| crystal | symmetry | case | method | remark | result | experiment |
|---|---|---|---|---|---|---|
| MoVS2Se2 | P3m1 | - | PBE+D3(BJ) | - | maximum local spin moment 0.714 μ_B | - |
| ordered VS1.5Te0.5 | P3m1 | - | LDA | - | average DOS within approximately ±0.4 eV of the Fermi level 0.759 states/eV per atom; spin polarization around the Fermi energy -14.13 %; maximum local spin moment 0.477 μ_B | - |
| rutile-type zirconia | - | - | PBEsol0 | - | computed bandgap 5.96 eV | ZrO2 (phase not stated): band gap 5.8 eV (indirect) |
| WMoGeSi3 | Amm2 | -2.25% uniaxial strain along [001] | PBEsol | doubtful | average DOS within approximately ±0.2 eV of the Fermi level 0.096 states/eV per atom | - |
| ordered MnS0.5Se0.5 | P3m1 | under biaxial strain of +1.6% in the (10-10) plane, other dimensions fixed | PBEsol | not the ground state; doubtful | average DOS within approximately ±0.2 eV of the Fermi level 0.326 states/eV per atom; spin polarization around the Fermi energy -36.77 % | - |
| Ir3TaO8 | Cmmm | uniaxial strain ∥ [001]: -2.25%, transverse dimensions constant | PBE | - | σ_uniaxial (tensile > 0) -10.98 GPa | - |
| GaIn5N6 | Cm | - | GFN1-xTB (tight binding) | - | lowest optical phonon frequency at Γ (imaginary shown as negative) 68.68 cm-1 | - |
| 1T-HfSe2 | P-3m1 | +1.5% biaxial strain in the (0001) plane, other dimensions held | PBE+D3(BJ) | without LO-TO splitting | highest phonon wavenumber at q = 0 (without LO–TO splitting) 213 cm-1 | - |
| Zn2ScTe3H | P-6m2 | using the ScZn2Te3F cell parameters | optB88-vdW | - | computed bandgap 0.00 eV | - |
| Mg2SrP2 | P-3m1 | - | r²SCAN | - | computed bandgap 1.80 eV | - |
| PbSi4C4Sn | P3m1 | using the GeSi4C4Sn cell parameters | r²SCAN | - | average DOS within approximately ±0.2 eV of the Fermi level 0.270 states/eV per atom | - |
| Al2NiCo | P4/mmm | ε_biax = +2.4% in the (100) plane | LDA | - | computed bandgap 0.00 eV | - |
| Zr2SiN4 | Cc | - | PBE | - | V/N 12.1 Å3/atom | - |
| ordered Zr0.5Ti0.5O2 | Cmmm | ε_biax = +1.6% in the (100) plane | PET-OMAD-S (machine-learned potential) | without LO-TO splitting | highest phonon wavenumber at q = 0 (without LO–TO splitting) 751 cm-1 | unstrained Zr0.5Ti0.5O2 (alloy, Pbcn): highest zone-centre phonon 799 cm⁻¹ (Raman spectroscopy) |
| Hf2Fe3Si2P2 | Cmce | - | PBE | - | E_f -0.75 eV per atom | - |
| CdPbSeTe | P3m1 | - | PBE | - | effective mass of electrons 0.17 mₑ | - |
| ordered Hf0.4Zr0.6O2 | R-3m | - | PBEsol | - | directionally averaged hole effective mass (harmonic mean) 0.705 mₑ | - |
| Ba3AsBi | P6_3/mmc | - | PBE+D3 | doubtful: it includes the strain energy of another functional's geometry | E_f -0.88 eV per atom | - |
| Cd2ZnCl6 | C2/m | -0.8% biaxial strain in the (010) plane | LDA | - | V/N 21.5 Å3/atom | - |
| alpha′-V2NaO5 | - | geometry optimized from Pmmn | MACE-MPA-0 (machine-learned potential) | - | V/N 13.5 Å3/atom | volume 12.25 Å³/atom (295 K, diffraction) |
| Y2EuSe4 | Pnma | - | PBE+U | - | lattice constant a 12.59 Å; lattice parameter b 4.146 Å; c-axis length 14.98 Å | - |
| trimanganese silicide | Fm-3m | - | PBEsol | doubtful | average DOS within approximately ±0.2 eV of the Fermi level 0.925 states/eV per atom; average v_F 1.829 10⁵ m/s; spin polarization around the Fermi energy 74.95 %; maximum local spin moment 2.202 μ_B | ordered moment 2 μB (Heusler type, for Mn, Mn I site, approximate) |
| ZnCu5 | P-3m1 | ε_biax = +1.2% in the (11-20) plane | PBEsol | - | V/N 11.8 Å3/atom | - |
| ordered NbAs0.5P0.5 | Imm2 | under uniaxial strain of -1.5% in the [010] direction | optB88-vdW | - | V/N 17.1 Å3/atom | - |
| Sc5PtSb3 | P63/mcm | +3% biaxial strain in the (0001) plane | PBE | - | V/N 22.7 Å3/atom | - |
| Li6Mn5O12 | C2 | - | PBE+U | - | E_f -2.11 eV per atom | - |
| CoRuSi4 | R-3m | - | MACE-MPA-0 (machine-learned potential) | without LO-TO splitting | highest phonon wavenumber at q = 0 (without LO–TO splitting) 334 cm-1 | - |
| nickel monosilicide | Pmmn | ε_biax = +3.6% in the (001) plane | r2SCAN+rVV10 | - | computed bandgap 0.00 eV | unstrained NiSi (Pnma): band gap 0 eV (a metal, no gap) |
| CdSc2O4 | I-4 | at 4 GPa | PBEsol | - | V/N 15.9 Å3/atom | - |
| BaPbF4 | R-3m | - | PBE | - | crystal density 6.063 g cm⁻³; avg. NN distance r_NN 2.613 Å; lattice constant a 4.348 Å; c-axis length 21.11 Å; average of the 8 shortest interatomic distances from the Ba site 2.690 Å | - |
| SnTi6Sb | P-6m2 | at 7.5 GPa | PBEsol | - | average DOS within approximately ±0.2 eV of the Fermi level 1.163 states/eV per atom | - |
| RuPd3 | Pm-3m | - | PBE | without LO-TO splitting | highest phonon wavenumber at q = 0 (without LO–TO splitting) 212 cm-1 | - |